Formula & Symmetry & System & Method & Remark & Highest zone-center phonon [cm-1] & measured \\
\hline
orthorhombic PbHgS2 & Pmc21, orthorhombic & - & r2SCAN & without LO-TO splitting & 297 & - \\
orthorhombic mercury telluride & Pmmn, orthorhombic & - & PBEsol & without LO-TO splitting & 146 & HgTe (zinc blende, F-43m): highest zone-centre phonon = 116 cm⁻¹ (film, 1.5 K, resonant Raman scattering) \\
AsGa2Al2N5 & R3m & - & PBEsol & without LO-TO splitting & 708 & - \\
triclinic GaCl2I & P-1, triclinic & - & rVV10 & without LO-TO splitting & 386 & - \\
W2MnCr3 & Amm2 & - & MACE-MPA-0 (machine-learned potential) & without LO-TO splitting & 283 & - \\
tetragonal Ta3Nb2 & I4/mmm, tetragonal & - & PET-OMat-S (machine-learned potential) & without LO-TO splitting & 184 & - \\
orthorhombic Ta3MoSiP3 & Amm2, orthorhombic & - & PBEsol & without LO-TO splitting & 402 & - \\
orthorhombic Al2Sn2Se3S & Fmm2, orthorhombic & -1.5% uniaxial deformation along [010] & PET-OMat-S (machine-learned potential) & without LO-TO splitting & 428 & - \\